{"compound": "Chevrel-type Mo6CdS8", "method": "r²SCAN, for the best-conducting or the mean polarisation", "remark": "above a zero of ε1 at 0.67 eV that is too damped to count", "energy of the lowest-lying plasmon mode for the most conducting or the mean polarization [eV]": 22.00}
{"compound": "tetragonal Ag3Li", "space_group": "I4/mmm", "method": "phonons alone in PBEsol, at 300 K", "electron mean free path at 300 K [nm]": 30.1}
{"compound": "BiB3O6", "space_group": "Pca21", "method": "HSE06 hybrid DFT", "theoretical min. direct gap [eV]": 5.46, "bandgap calculated with spin–orbit coupling (SOC) [eV]": 4.29, "measured": "BiB3O6 (C2): band gap = 4.55 eV (single crystal)"}
{"compound": "tetragonal cadmium mercury thiocyanate (HgCd(SCN)4)", "space_group": "I-4", "method": "r2SCAN meta-GGA", "r2SCAN electronic dielectric constant": 3.43}